Simulation summary

Crystal, Symmetry, Case, Method, Remark, Result, expt.
TaNbC2, P-6m2, "(11-20) surface, 9.3 Å film", PET-OMat-S (machine-learned potential), -, E_surf 1.89 J/m2, -
tetragonal MoNTi, I41md, "(110) slab, 7.4 Å film", SCAN, -, electron work function 3.50 eV, -
monoclinic HfNbSe4, P2/m, -, PBE+D3(BJ), -, formation enthalpy -1.05 eV per atom, -
rhombohedral CoNiSi4, R-3m, "(11-20) slab, 3.8 Å film", r²SCAN, -, E_surf 1.67 J/m2, -
rhombohedral CGeSiSn, R3m, "(11-20) slab, 11.2 Å film", GGA-PBEsol, -, electron work function 4.43 eV, -
Cr3TaCN3, P3m1, -, MACE-MPA-0 (machine-learned potential), -, formation enthalpy -0.41 eV per atom, -
hexagonal MgSe2Zn, P63mc, "Sb incorporated on the Mg sublattice, 25% Sb", AM05, doubtful, total spin moment per cell 0.469 μB; largest local magnetic moment (spin contribution) 0.102 μB, -
tetragonal C2HfTi, P4/mmm, "(110) slab, 11.2 Å film", GGA-PBEsol, -, average DOS within approximately ±0.2 eV of the Fermi level 0.188 states/eV per atom, -
monoclinic CaFe2O12Si4, C2, "F incorporated on the O sublattice (site 5 of 6), 1 in 24", WC, not the ground state, total spin moment per cell 19 μB; largest local magnetic moment (spin contribution) 4.023 μB, -
hexagonal BrPV, P63mc, -, LDA, -, average DOS within approximately ±0.2 eV of the Fermi level 1.030 states/eV per atom; largest local magnetic moment (spin contribution) 0.001 μB, -
rhombohedral GeMg2O6Si, R3, "Al incorporated on the Si sublattice, 1 in 4", B3LYP, -, calculated energy gap between occupied and unoccupied states 0.000 eV; total spin moment per cell 1 μB; largest local magnetic moment (spin contribution) 0.082 μB, -
orthorhombic sodium metasilicate, Cmc21, -, AM05, -, formation enthalpy -2.35 eV per atom, "formation enthalpy -1600 kJ/mol (298 K, Kubaschewski's thermochemical tables)"
tetragonal CdPb4Te5, I4/m, "(110) slab, 21.2 Å film", GGA-PBEsol, -, E_surf 0.32 J/m2, -
monoclinic HfSSe, C2/m, "two-dimensional (2D) nanosheet, 5 layers", PBE+D3(BJ), -, ionisation energy 5.65 eV, -
rocksalt zirconium nitride, -, "neutral Zr monovacancy, 32-atom cell, N-rich", r²SCAN, -, energy of formation -1.09 eV, -
monoclinic lanthanum yttrium oxide, P2/m, "neutral native Y interstitial, 30-atom cell", PBE0, "doubtful: the moment doesn't fit the electron count, so bands are partly filled on this k-mesh", calculated maximum gap around the Fermi energy 4.000 eV; calculated energy gap between occupied and unoccupied states 0.000 eV; total spin moment per cell 1.5 μB; largest local magnetic moment (spin contribution) 0.755 μB, -
baddeleyite (zirconia), -, "neutral native Zr interstitial, 24-atom cell", HSE06@PBE, -, calculated maximum gap around the Fermi energy 3.637 eV; calculated energy gap between occupied and unoccupied states 1.051 eV, undoped ZrO2 (P21/c): band gap 5.5 eV
orthorhombic lead sesquioxide, Cmcm, "(010) slab, 22.2 Å film", GGA-PBEsol, -, average distance from each atom to its closest neighbor 2.229 Å; distance between the top and bottom atomic planes of the slab 21.31 Å; min. internuclear distance 2.172 Å, -
FeCo3, C2/c, "(001) surface, 4.0 Å film", LDA, -, net spin moment 1.88 μB per atom, -
tetragonal Pb5S4Se, I4/mmm, "(110) slab, 5.9 Å film", r²SCAN, -, ionisation energy 4.34 eV, -
orthorhombic disilicon carbide, C2221, "(010) slab, 7.3 Å film", GGA-PBEsol, "doubtful: the cells may differ in a second way, such as a distortion that only some of them made, so their differences needn't come from the stated change", average DOS within approximately ±0.2 eV of the Fermi level 0.226 states/eV per atom, -
cubic Br6Cd2CsRb, Fm-3m, -, WC, -, electron band mass 0.14 m_0, -
trigonal Cd4S3Se, P3m1, "(11-20) slab, 10.6 Å film", GGA-PBE, -, E_surf 0.29 J/m2, -
YInGa4Sc2N8, I-4m2, -, GGA-PBEsol, -, atomic volume 13.3 Å3/atom, -
GaAlO3, R3c, "(11-20) surface, 4.9 Å film", HSE06@PBE, -, CBM depth below vacuum 4.44 eV, -
NiFe, R-3m, -, GGA-PBEsol, -, lattice parameter a 2.472 Å; lattice parameter c 12.21 Å, -
hexagonal Cu9Ni, P-6m2, -, r²SCAN, -, lattice parameter a 2.513 Å; lattice parameter c 20.77 Å, -
Sb3As4P, R3m, -, SCAN, doubtful: it includes the strain energy of another functional's geometry, formation enthalpy 0.06 eV per atom, -
In2SeS, -, "sheet, under -1.2% of biaxial strain in its plane", GGA-PBEsol, doubtful, ionisation energy 6.27 eV, -
rhombohedral CNNbZr, R3m, "(11-20) slab, 4.8 Å film", GGA-PBEsol, -, average distance from each atom to its closest neighbor 2.151 Å; distance between the top and bottom atomic planes of the slab 3.243 Å; min. internuclear distance 2.088 Å, -
monoclinic Rh2Ru5, C2/m, "(100) slab, 8.8 Å film", r²SCAN, -, average distance from each atom to its closest neighbor 2.568 Å; distance between the top and bottom atomic planes of the slab 7.906 Å; min. internuclear distance 2.506 Å, -
rocksalt barium sulfide, Fm-3m, "(110) slab, 9.1 Å film", PBE+D3(BJ), -, calculated minimum vertical band gap 2.224 eV, "bulk BaS (NaCl structure, Fm-3m): smallest direct gap 3.94 eV (2 K, at X)"